DFT results

SrGeO3 (R32), at 15 GPa
functional: PBE
V/N: 12 Å³/atom
experimental value: SrGeO3 (C2/c) at ambient pressure: volume = 15.91 Å³/atom (293 K, diffraction)

trigonal Ge$_{2}$Cr$_{2}$O$_{5}$ (#164)
functional: rev-vdW-DF2
density of states within about 0.2 eV of the Fermi energy: 0.525 states/eV per atom
spin polarization ratio near the Fermi energy: 66.11 %
highest spin magnetic moment among all atomic sites: 2.319 μB